Calculated properties

r2SCAN run on ordered YIn1.5Al1.5 (Pmmm, no. 47) finished: mean atomic volume = 21.8 Å3/atom
r²SCAN+rVV10 run on Al3NiTi2 (R-3m, no. 166) finished: mean atomic volume = 14.6 Å3/atom
r2SCAN run on Ir2Nb2Sr (I4/mmm, no. 139) finished: mean atomic volume = 21.3 Å3/atom
BEEF-vdW run on AlNb2Sc (P4/mmm, no. 123) finished: mean atomic volume = 18.5 Å3/atom
GFN1-xTB (tight binding) run on AlB3P4 (R3m, no. 160) finished: mean atomic volume = 14.2 Å3/atom
HISS run on Cu2Ru (P-3m1, no. 164) finished: mean atomic volume = 12.5 Å3/atom
LDA run on TiSn2S3Se3 (P3m1, no. 156), P = 0.5 GPa finished: mean atomic volume = 21.4 Å3/atom
LDA run on WVTi2N2 (P4mm, no. 99) finished: mean atomic volume = 11.7 Å3/atom
PBEsol run on CuAgLa2 (P4/mmm, no. 123) finished: mean atomic volume = 24.5 Å3/atom
PBEsol run on LaRu2Sb2 (I4/mmm) finished: mean atomic volume = 21.4 Å3/atom
PBEsol run on Zn2HgCd3Te6 (P3m1, no. 156) finished: mean atomic volume = 32.1 Å3/atom
r2SCAN run on Ir2Mo5Ti (P-4m2, no. 115) finished: mean atomic volume = 15.3 Å3/atom
PBEsol run on InSc2YN (P4/mmm, no. 123), +0.75% strain applied along the [110] axis finished: mean atomic volume = 18.8 Å3/atom
r2SCAN run on ordered Cd0.75Zn0.25Se0.75Te0.25 (Cm, no. 8), P = 4.5 GPa finished: mean atomic volume = 26.6 Å3/atom
r²SCAN+rVV10 run on Pb2Sn2S3Se (R-3m), -3% uniaxial strain along [0001] finished: mean atomic volume = 25.6 Å3/atom
PET-OMat-S (machine-learned potential) run on Cs5K3S2Se2 (Cm), +1.2% uniaxial strain along [100] finished: mean atomic volume = 44.8 Å3/atom
HISS run on ordered GaP0.6Sb0.4 (R3m, no. 160) finished: mean atomic volume = 23.1 Å3/atom
vdW-DF-cx run on ordered Ba0.2Sr0.4Ca0.4O (C2/m, no. 12) finished: mean atomic volume = 16.5 Å3/atom
r2SCAN run on InRhRuHf (F-43m, no. 216) finished: mean atomic volume = 16.5 Å3/atom
HSE06 run on TaTe4 (P4/mcc, no. 124) finished: mean atomic volume = 29.5 Å3/atom [measured: TaTe4 (P4cc): volume = 28.89 Å³/atom (diffraction)]
GAM run on AlMnCo2 (P4/mmm, no. 123) (remark: doubtful) finished: mean atomic volume = 11.9 Å3/atom
r2SCAN run on Rh4CuAl5 (P4/mmm) finished: mean atomic volume = 13.2 Å3/atom
PBEsol run on Sr2InSbO6 (C2/m) finished: mean atomic volume = 13.4 Å3/atom
PET-OMat-S (machine-learned potential) run on Mo6Ta2Zr (P-31m, no. 162) finished: mean atomic volume = 16.8 Å3/atom